Within hybrid DFT (HSE06), AlBF₄ (I-42m) is found to have a calculated lowest direct band-gap energy E_dir of 5.061 eV.

Within hybrid DFT (HSE06), GeS2 (Pna21) (on the lattice of SiS2) is found to have a calculated lowest direct band-gap energy E_dir of 3.507 eV.

AlGaNP (Pmn2₁) was studied in hybrid DFT (HSE06), where its calculated lowest direct band-gap energy E_dir equals 0.506 eV and its hole eff. mass (directional harmonic avg.) equals 0.352 m_e.

As₂BaP (C2/m) was studied in ωB97X, where its calculated lowest direct band-gap energy E_dir equals 5.697 eV.

In experiments on unstrained GaS (P63/mmc), the smallest direct gap is 2.83 eV (single crystal, 298 K, peak position, possibly excitonic, reflection peak). β-GaS (P6₃/mmc) (+3.6% [1-100]/[0001] shear strain) was studied in HSE06+D3, where its calculated lowest direct band-gap energy E_dir equals 2.806 eV, its strain energy per atom equals 0.472 meV per atom and its τ equals 0.176 GPa.

Within r2SCAN+D3(BJ)-ATM, Br₂O₂Sr₂Zn (C2/m) (+1% (100) biaxial strain, out-of-plane dimension fixed) is found to have a calculated lowest direct band-gap energy E_dir of 4.358 eV.

Experimentally, MgZnO2 (alloy, P63mc) has a band gap of 4.5 eV (film). Within hybrid DFT (HSE06), MgZnO2 (P4/mmm) (-1% uniaxial strain along [110]) is found to have a calculated lowest direct band-gap energy E_dir of 4.689 eV.

In experiments on unstrained PtS (P42/mmc), the band gap is 0.64 eV (thermal gap). PtS (P4₂/m) (-1.5% isotropic strain within the (001) plane) was studied in TASK, where its calculated lowest direct band-gap energy E_dir equals 0.632 eV.

Be₂CdSe₂Te₄Zn₃ (C2) was studied in DD-r2SCANH, where its calculated lowest direct band-gap energy E_dir equals 2.505 eV.

Within r2SCAN+rVV10, Ba₂Br₆Ca (R-3m) is found to have a calculated lowest direct band-gap energy E_dir of 4.664 eV.

Within DD-RSH-CAM, CInNSi (P3m1) is found to have a calculated lowest direct band-gap energy E_dir of 2.736 eV.

Within PBEsol+D3(BJ), AlGaInSb₃ (Pmm2) (remark: doubtful: the gap is so narrow that the bands may be crossed or inverted) is found to have a calculated lowest direct band-gap energy E_dir of 0.127 eV.